| compound | space group | case | experiment | theory | remark | result |
|---|---|---|---|---|---|---|
| WGeSi | I4mm | (100) in-plane biaxial strain of +0.75% | - | PET-MAD-S 1.6 (machine-learned potential) | - | energy difference ΔE with respect to the unstrained lattice 1.929 meV atom⁻¹; direction-averaged in-plane stress σip (positive for tension) 2.951 GPa |
| MoSe2 | - | two-dimensional (2D) nanosheet, in-plane uniaxial ε = +1.2%, ⊥ shortest lattice translation | - | HSE06@PBE | - | calculated direct gap Eg,dir 1.857 eV |
| Ni3Fe5 | Im-3m | - | Fe0.625Ni0.375 (alloy): saturation moment per atom 1.914 μB (2 K, mean moment, mainly fcc) | GGA-PBE | - | net magnetization 1.95 μB per atom |
| VBiSr2O6 | P4/mmm | - | - | MACE-MPA-0 (machine-learned potential) | not the ground state | Hill shear modulus 61.77 GPa; VRH Young's modulus 158.8 GPa; elastic constant C11 243.6 GPa; elastic constant C12 54.75 GPa; elastic constant C13 64.52 GPa; elastic constant C33 256.1 GPa |
| WSSe | P3m1 | - | WSSe (R3m): optical gap 1.84 eV (film, 1 layer, photoluminescence band centre) | HSE | - | calculated band gap 0.00 eV |
| Ti3NbAl2C2 | P-6m2 | - | - | SevenNet-l3i5 (machine-learned potential) | - | Hill shear modulus 70.36 GPa; VRH Young's modulus 181.6 GPa; highest zone-center phonon frequency of the computed cell 550.1 cm^-1; relative energy vs. P3m1 ordering 0.292 meV atom⁻¹ |
| c-BP | - | - | band gap 2.1 eV (indirect) | HSE | - | calculated band gap 2.07 eV |
| Zn2SSe | R3m | +2.4% uniaxial strain along [0001] | - | GGA-PBEsol | doubtful | average high-frequency dielectric constant 6.765; directionally averaged long-wavelength refractive index 2.601 |
| ordered Mg0.5Zn0.5Sc2O4 | F-43m | - | - | GGA-PBEsol | - | ΔHf -3.19 eV/atom |
| CdSSe4 | Pmn2_1 | - | - | HSE06@PBE | - | calculated band gap 1.33 eV |
| CrWP2Cl2 | P-6m2 | 0.5 GPa | - | DFT-LDA | - | near-Fermi-level density of states (DOS, window half-width ≈ 0.2 eV) 0.817 states/eV per atom |
| TaP | I4_1md | - | a = 3.318, c = 11.347 Å (body-centered tetragonal), density 11.143 g/cm³ (X-ray) | GGA-PBE | - | a 3.337 Å; c-axis length 11.41 Å; density ρ 11.08 g/cm³; mean nearest-neighbour distance 2.533 Å |
| GeSe | - | sheet, -3% biaxial strain in its plane | - | GGA-PBEsol | - | mean nearest-neighbour distance 2.518 Å; vertical distance between the top and bottom atoms 2.719 Å; shortest Se–X distance (X in the first shell) 2.518 Å; longest center-to-vertex distance in the Se coordination polyhedron 2.664 Å |
| TaW | Cmmm | +2.4% biaxial strain in the (001) plane | - | GGA-PBEsol | without LO-TO splitting | highest phonon wavenumber at q = 0 (without LO–TO splitting) 191 cm^-1 |
| Ga3PAs2 | P3m1 | - | - | HSE | - | calculated direct gap Eg,dir 1.379 eV |
| ordered PbHf0.5Ti0.5O3 | P4/mmm | - | - | revPBE | doubtful: it includes the strain energy of another functional's geometry | ΔHf -2.33 eV/atom |
| V2O5 | Pbam | 10 GPa | V2O5 (rhombic, Pmmn) at ambient pressure: density 3.357 g/cm³ (291 K) | GGA-PBEsol | - | a 6.095 Å; lattice parameter b 7.124 Å; c-axis length 3.319 Å; density ρ 4.191 g/cm³; mean nearest-neighbour distance 1.708 Å; mean bond length between the V site and its 6 nearest neighbours 1.892 Å |
| Mo3Ta2ZrC6 | P2/m | (001) in-plane biaxial strain of +1.6% | - | GGA-PBEsol | - | a 5.509 Å; lattice parameter b 3.171 Å; c-axis length 7.583 Å; density ρ 10.19 g/cm³; mean nearest-neighbour distance 2.188 Å; shortest C–X distance (X in the first shell) 2.169 Å |
| HfZrMo2N4 | Pmm2 | - | - | GGA-PBEsol | - | near-Fermi-level density of states (DOS, window half-width ≈ 0.2 eV) 0.310 states/eV per atom |
| Sn2ZrBa3O9 | Cmmm | (001) in-plane biaxial strain of -0.75% | - | GGA-PBE | - | V/N 14.7 Å³ per atom |
| LiAlSn2P4 | I-4 | at 6 GPa | - | GGA-PBE | - | volume strain εV -8.578 % |
| GaB3N4 | C2/m | - | - | rev-vdW-DF2 | - | calculated band gap 1.51 eV |
| SnRb2F6 | P-3m1 | constrained to the Cs2SnF6 lattice | - | GGA-PBEsol | - | calculated direct gap Eg,dir 5.202 eV |
| AgLiCl2 | Pmn2_1 | - | - | GGA-PBE | - | incompressibility 24 GPa |
| AlCuAg | P3m1 | 6 GPa | - | GGA-PBEsol | - | near-Fermi-level density of states (DOS, window half-width ≈ 0.2 eV) 0.296 states/eV per atom; average electron speed at the Fermi level 9.155 10⁵ m/s |
| hcp Ti | - | - | bulk modulus 108.4 GPa (α) | PET-OMat-S (machine-learned potential) | - | incompressibility 108 GPa |
| GeBi2Se2Te2 | - | sheet | - | DFT-LDA | - | calculated direct gap Eg,dir 0.710 eV |
| Cr4CuCoO8 | F-43m | - | - | GGA-PBEsol | not the ground state; doubtful | ΔHf -1.66 eV/atom |
| ZnMg2O3 | P-3m1 | -0.8% axial strain in the [0001] direction | - | PET-OMat-S+D3(BJ) (machine-learned potential) | - | V/N 9.5 Å³ per atom |
| Ba2OI2 | Cmmm | -2% axial strain in the [010] direction | - | PET-MAD-S 1.6 (machine-learned potential) | - | V/N 34.5 Å³ per atom |
| NiCo8Fe2Mn | Cmm2 | - | - | MEAM (force field) | without LO-TO splitting | highest phonon wavenumber at q = 0 (without LO–TO splitting) 285 cm^-1 |
| paraelectric NbLiO3 | R-3c | (0001) in-plane biaxial strain of +1% | unstrained NbLiO3 (R3c): smallest direct gap 4.3 eV (single crystal, 298 K, direct transition) | HSE06@PBE | - | calculated direct gap Eg,dir 4.489 eV |